Calculated properties

zirconium diselenide (C2/m) was studied in PBEsol, where its volume equals 21 Å³ per atom.
CsIO3 (Pmn21) was studied in PBEsol, where its volume equals 20 Å³ per atom. Measurements on CsIO3 (R3m) find a volume of 20.37 Å³/atom (296 K, diffraction).
Be4Si3GeP2Sb2As4 (P1) was studied in PBEsol, where its volume equals 20 Å³ per atom.
HfMoSb₄ (Cm) was studied in PBEsol, where its volume equals 22 Å³ per atom.
Within HSE06, HfZrCoSi₂ (I4̄m2) is found to have a volume of 17 Å³ per atom.
Mg₅Pd (P4/mmm) was studied in SevenNet-0 (machine-learned potential), where its volume equals 20 Å³ per atom.
Zr₃MoW (Cmcm) was studied in PBEsol (remark: doubtful: it relaxed to a cell whose proportions differ from the given one's by over 8%), where its volume equals 19 Å³ per atom.
lithium hexafluoroantimonate (R3̄) was studied in r²SCAN+D3(BJ)-ATM+SOC, where its volume equals 12 Å³ per atom.
Fe₄Co₄Ni₅ (I4/m) was studied in PBEsol, where its volume equals 11 Å³ per atom.
Within r2SCAN, CsRbK₂Pd₂Te₄ (C2) is found to have a volume of 35 Å³ per atom.
SrMnSb2 (P4/nmm) was studied in MACE-MPA-0 (machine-learned potential) (remark: not the ground state), where its volume equals 28 Å³ per atom.
BaCuBi (P-6m2) was studied in PET-MAD-S 1.6 (machine-learned potential), where its volume equals 31 Å³ per atom. Measurements on BaCuBi (P63/mmc) find a volume of 30.43 Å³/atom (diffraction).